Simulation summary

Formula & Symmetry & Case & Functional & Result & expt. \\
\hline
W3Mo2 & C2/m & +1.5% shear strain between [001] and [010] & PBE & N(E) within ~0.2 eV of E_F 0.520 states/eV per atom & - \\
Ge2BiGaTe5 & P3m1 & -1.5% biaxial strain in the (0001) plane & HSE06 & calculated band gap 0.00 eV & - \\
chromium manganese oxide CrMnO4 & Cmmm & - & PBEsol & volume per atom 9.2 Å3/atom & CrMnO4 (Cmcm): volume = 12.84 Å³/atom (298 K, diffraction) \\
calcium rhodium oxide CaRh2O4 & Fd-3m & - & PET-OMat-S+D3(BJ) (machine-learned potential) & volume per atom 12.6 Å3/atom & CaRh2O4 (Pnma): volume = 10.48 Å³/atom (diffraction) \\